Calculated properties

A neutral In-on-Sb antisite (site 2 of 2) in In2PSb [P3m1] (32-atom cell) was studied in r2SCAN, where its calculated E_gap (HOMO-LUMO) equals 0.000 eV.

Pt2Si3 [P6_3/mmc] was studied in PBE, where its cell length a equals 3.939 Å and its unit cell dimension c equals 12.09 Å. Measurements on Pt2Si3 (P63/mmc) find a = 3.841, c = 11.924 Å (film, X-ray diffraction).